DFT results

Formula	Symmetry	Functional	Remark	Average volume per atom [Å^3/atom]	experimental value
Ta2W	Cmcm	r²SCAN	-	17.2	-
Pb2HgSnTe4	P2/m	r²SCAN	-	32.5	-
NaCuP6O16	C2/m	HSE06	-	12.3	-
Mo4As3P	Pm	MACE-MPA-0 (machine-learned potential)	-	15.8	-
δ-Ni2Al3	-	PBEsol	-	13.5	-
Ge3Sn2Pb3	Fmm2	PBEsol	-	32.1	-
MgHgZn2S4	R3m	r²SCAN	-	21.8	-
TaMnCo2	Fm-3m	PBEsol	-	12.7	-
Ca2Mn2P2N	C2/m	PBEsol	-	15.1	-
In6Ga2Te6SeS	P1	PET-MAD-S 1.6 (machine-learned potential)	-	27.6	-
NaP3O8	C2/m	HSE06	-	11.5	-
CaRu2Ga5	C2/m	r2SCAN+D3(BJ)-ATM	-	17.1	-
iron	Fm-3m	PET-OMat-S (machine-learned potential)	-	10.3	Fe (Im-3m): volume = 11.76 Å³/atom (298 K, diffraction)
Ca4Pd3Zn	Pmm2	r²SCAN	-	24.1	-
Fe5Al2	R-3m	PBEsol	-	11.6	-
Yb6O6SeS2	P-31m	MACE-MPA-0 (machine-learned potential)	doubtful: it relaxed to a cell whose proportions differ from the given one's by over 8%	18.4	-
LaIr4B4	P4_2/n	MACE-MPA-0 (machine-learned potential)	-	13.3	volume = 12.99 Å³/atom (diffraction)
AgAu3Ga4O8	R-3m	r²SCAN	-	12.0	-
Mn6WCr	Amm2	r²SCAN	doubtful	13.1	-
Sr2Pb	Pnma	r²SCAN	-	39.1	volume = 38.47 Å³/atom (diffraction)
TaTiRu4Rh2Al4	I4mm	PBEsol	-	13.9	-
ZrIBr2	Cmcm	SCAN+rVV10	-	33.6	-
lithium aluminum selenide	I-42d	rSCAN	-	23.2	-
Nb3Pd2Al3	P-62m	PBEsol	-	16.6	-